Calculated properties

Compound	Symmetry	System	lab value	Theory	Remark	Result
CdC₅N₄H₅Cl₃	P2₁/c, #14	-	volume 13.74 Å³/atom (298 K, diffraction)	r2SCAN+rVV10	-	volume 12.4 Å³ per atom
NbMo5	Cmmm	-	-	DFT (r2SCAN)	-	mean energy of a set of vacancies 3.49 eV
Fe₃Pd	Fm3̄m, #225	C interstitial (Cᵢ)	-	DFT (r2SCAN)	-	binding energy of one added C atom -1.51 eV; volume that one added C atom takes up 6.8 Å³; change of the cell's net moment with one C atom added -2.11 μB
In₁₆SnTi₄₇	Cm, #8	-	-	DFT (r2SCAN)	the magnetic order is undecided	largest atomic moment 1.03 μB; magnetisation 0.02 T; size of the spin polarisation at Fermi level 4 %
rhombohedral AlLaO₃	R3̄c, #167	-	band gap 5.6 eV (single crystal, optical measurement)	evGW0	-	calculated band gap 6.44 eV
AgAuO₄Sc₂	P3̄m1, #164	-	-	DFT (r2SCAN)	-	magnetic moment 0.00 μB per atom
Al₂Mn	Immm, #71	(1 0 0) face	-	DFT (r2SCAN)	-	adsorption energy of F by r2SCAN -1.855 eV
BeCo₂	I4/mmm, #139	(1 0 7) face	-	DFT (r2SCAN)	-	work function 4.51 eV
C₂Nb₂Ti	C2/c, #15	(1 0 1̄) face	-	DFT (r2SCAN)	-	adsorption energy of whole H2O in r2SCAN -1.01 eV
Ga₂GeO₅	P1̄, #2	-	-	DFT (r2SCAN)	-	bulk modulus 157 GPa
Ir₃Si	I4/mcm, #140	-	-	DFT (r2SCAN)	-	root-mean-square Fermi velocity 2.33 10⁵ m/s; plasma frequency along a 2.42 eV; plasma frequency along b 2.42 eV; plasma frequency along c 2.80 eV
AlO₅SrTa	C2/c, #15	-	-	hybrid DFT (HSE06)	-	calculated band gap 5.52 eV
Ge₂NiO₆Zn	R3, #146	-	-	hybrid DFT (HSE06)	-	largest atomic moment 1.72 μB; magnetisation 0.00 T; lead of parallel spins over the best other order -2 meV per magnetic atom
chalcopyrite As₂SnZn	I4̄2d, #122	(0 0 1) face	-	r2SCAN+rVV10	-	surface energy 0.88 J/m²
CuLa₃S₇Si	P6₃, #173	-	-	r2SCAN+rVV10	-	formation energy -1.92 eV per atom
Cs₃F₆La	P2₁/c, #14	-	-	DD-r2SCANH with spin-orbit coupling	-	calculated band gap 10.91 eV
LaCuW2O8	P-1	-	-	hybrid DFT (HSE06)	-	calculated band gap 2.67 eV
spinel CdSc₂Se₄	-	-	-	DFT (r2SCAN)	-	shear modulus 22 GPa; Young's modulus 59 GPa
CoIr3	I4/mmm	dilute Hf solute	-	DFT (r2SCAN)	-	heat of solution of Hf -2.22 eV; heat of solution of Hf at saturation 1.17 eV; change of volume by one atom of Hf 8.4 Å³
Magnéli phase O₇V₄	-	transition: Curie	Curie-Weiss temperature -20 K (fit above the metal-insulator transition)	HSE06 fit to orders	-	Curie-Weiss temperature by the fit to orders in HSE06 34 K
BMg₃₂Si₁₅	Im3̄m, #229	-	-	r2SCANh	-	calculated band gap 0.00 eV
Be₂SeTe	P4̄m2, #115	-	-	r2SCAN+rVV10	-	volume 19.7 Å³ per atom
Na2HfO3	C2/m	-	-	DFT (r2SCAN)	-	bulk modulus 95 GPa
Rh2O3(II)-type Al₂O₃	-	substitutional Co impurity at the Al site (Co_Al)	-	the study of a defect in HSE06 (with r2SCAN's lattice and size correction)	-	defect's donor level by HSE06, below the conduction-band bottom 6.53 eV; defect's acceptor level by HSE06, above the valence-band top 2.84 eV; defect's deepest level by HSE06, from the nearer band edge 2.84 eV